DFT results

r2SCAN run on stannite Cu2CdSnS4 in I-42m, neutral Cd-on-S antisite, 32-atom cell finished: mean radial displacement of the defect's first coordination shell (positive outward) = 0.299 Å, maximum change in position of a host atom = 0.607 Å
MACE-MPA-0+D3(BJ) (machine-learned potential) run on AlGa3SeS3 in P3m1 finished: volume = 22.8 Å³ per atom
PBE run on Mn4SSe7 in R3 finished: mean density of states in a window of roughly ±0.4 eV centred on EF = 0.656 states/eV per atom, spin polarization near EF = -77.16 %, maximum site-projected spin moment = 1.205 μB
r2SCAN run on Ge2SSe in P21/m (remark: doubtful: it includes the strain energy of another functional's geometry) finished: ΔHf = -0.21 eV/atom
r2SCAN run on Ge3SiO8 in Cmmm, neutral Si-on-Ge antisite (site 1 of 2), 24-atom cell, from the pure elements (remark: doubtful: it includes the strain energy of another functional's geometry) finished: energy of formation = -2.67 eV
PBEsol run on ferroelectric lithium tantalate, (11-20) surface, d_slab = 10.3 Å finished: E_surf = 1.34 J m⁻²
optB86b-vdW run on Sn2GeSi in R3m, (11-20) surface, 6.4 Å film with H-terminated surfaces finished: calculated lowest direct bandgap = 1.444 eV
PBE run on Si2Ge2H, freestanding sheet, H → Cl in the outermost H layer finished: E_vac − E_CBM = 5.35 eV
HSE06@PBE run on wurtzite CdTe in P63mc, (10-10) surface, 8.1 Å film finished: E_vac − E_CBM = 3.76 eV; vs observed: CdTe (F-43m): electron affinity = 4.5 eV (300 K)
HSE06 run on Ga2AlP2Sb in P3m1, (11-20) surface, d_slab = 6.1 Å finished: E_vac − E_CBM = 4.70 eV
HSE06 run on Ba2Si in Fm-3m, (111) surface, 18.5 Å film (remark: doubtful: the step to a band edge, which was taken from another method's bands, may not hold here) finished: calculated lowest direct bandgap = 0.603 eV
PBEsol run on HfZr2N3 in Immm, C atom occupying a N lattice site (C(N)) (site 1 of 2), 16.7% C-doped (remark: doubtful: the k-mesh, or the interpolation on it, may be too coarse) finished: mean density of states in a window of roughly ±0.4 eV centred on EF = 0.279 states/eV per atom
PBEsol run on titania-II in Pbcn, (1 0 0) surface, d_slab = 11.3 Å finished: calculated lowest direct bandgap = 2.492 eV; vs observed: bulk TiO2 (anatase, I41/amd): smallest direct gap = 3.98 eV (experiment quoted from earlier work)
PBEsol run on Ag3In4Sb in Pm finished: calculated band gap = 0.00 eV
SCAN run on CsCl-type nickel monoaluminide finished: mean density of states in a window of roughly ±0.4 eV centred on EF = 0.424 states/eV per atom
PBE run on Mg4CdSe5 in R3m, (11-20) surface, 6.4 Å film finished: E_surf = 0.43 J m⁻²
r2SCAN run on Ta4NbC5 in R-3m, neutral C vacancy (V(C)) (site 3 of 3), 40 atoms/cell finished: mean density of states in a window of roughly ±0.4 eV centred on EF = 0.324 states/eV per atom
PBEsol run on KLiHfN2 in P-4m2 finished: maximum phonon frequency at Γ (simulation cell) = 760.2 cm⁻¹
r2SCAN run on TaWMo in Cmmm finished: volume = 16.5 Å³ per atom
PBEsol run on WGeSi in Cmcm, neutral W vacancy, 36-atom cell finished: mean radial displacement of the defect's first coordination shell (positive outward) = -0.055 Å, maximum change in position of a host atom = 0.202 Å
LDA run on Co2B (dicobalt boride) in I4/mcm, (1 0 1) surface, d_slab = 4.8 Å finished: mean density of states in a window of roughly ±0.2 eV centred on EF = 1.284 states/eV per atom, spin polarization near EF = -69.76 %, maximum site-projected spin moment = 1.080 μB
PBEsol run on Hf4Si3GeO16 in P-43m finished: average electron effective mass = 0.70 m₀
r2SCAN run on In2Al2N3P in Cm, C atom occupying a N lattice site (C(N)) (next to 2 Al), 1-in-12 replacement finished: calculated E_gap (HOMO-LUMO) = 0.000 eV
r2SCAN run on GeSb2Se4 in R-3m, neutral Ge-on-Se antisite (next to 3 Ge and 3 Se), 28-atom cell finished: mean density of states in a window of roughly ±0.4 eV centred on EF = 0.335 states/eV per atom